Computed values

At the DFT (PBEsol) level, SnWSe₅ (No. 107) shows an average volume per atom of 44.8 Å³/atom.

According to PET-OMat-S (machine-learned potential), IrSn₂ (No. 225) (pressurized to 2 GPa) has an average volume per atom of 21.8 Å³/atom. Experimentally, IrSn2 (Fm-3m) at ambient pressure has a volume of 21.22 Å³/atom (diffraction).

According to PET-MAD-S 1.6 (machine-learned potential), TiRe (Cmmm) has an average volume per atom of 15.2 Å³/atom. When TiRe (Pm-3m) is measured, the volume is 14.95 Å³/atom (diffraction).

At the PET-OMAD-S (machine-learned potential) level, wurtzite LiF (P63mc) shows an average volume per atom of 10.0 Å³/atom. In experiments on LiF (Fm-3m), the volume is 8.17 Å³/atom (diffraction).